Compound, Symmetry, Method, Result, measured
PtBr4, P21/c, HSE06, calculated least direct gap 1.97 eV, -
Rb2TeS2, Pmmn, HSE06, calculated least direct gap 1.94 eV, -
BaLu2F8, C2, PBE0, calculated least direct gap 9.72 eV; density 5.56 g/cm³; energy above competing phases 77 meV/atom, -
cubic perovskite potassium trifluorocuprate(II), -, HSE06, calculated least direct gap 2.18 eV, -
AuBS2, Ibam, HSEsol, calculated least direct gap 0.28 eV; calculated band gap with spin-orbit coupling 0.13 eV; density 6.19 g/cm³; energy above competing phases 8 meV/atom, -
monoclinic Li₂GeO₃ (lithium metagermanate), C2/c, r2SCAN, calculated least direct gap 4.07 eV, Li2GeO3 (Cmc21): optical gap = 6.0 eV
monoclinic CaMgZnN₂, P2/m, HSE06, calculated least direct gap 2.51 eV, "CaMgZnN2 (alloy, P-3m1): band gap = 2.45 eV (300 K, band-to-band photoluminescence peak)"
RbMnCrSe2, I-4m2, HSE06, calculated least direct gap 1.11 eV, -
rhombohedral Bi2Te3, R-3m, r2SCAN+rVV10, calculated least direct gap 0.70 eV, smallest direct gap = 0.18 eV
rhombohedral CrBO₃ (chromium orthoborate), R-3c, r2SCANh, calculated least direct gap 4.10 eV; density 4.28 g/cm³, -
Cs2LiAlH6, P-3m1, HSE06, calculated least direct gap 3.79 eV, -
tetragonal K₂NiBr₆, P4/mnc, HSE06, calculated least direct gap 0.98 eV, -
monoclinic NaInS₂, P2/m, HSE06, calculated least direct gap 1.37 eV, -
CsFe2Sb2O7, P1, r2SCAN+U, calculated least direct gap 1.06 eV, -
monoclinic K₂Ti₅O₈N₂, C2/m, HSE06, calculated least direct gap 3.54 eV, -
triclinic Ba₂H₄P₂O₆(HPO₄), P1, HSE06, calculated least direct gap 7.73 eV, -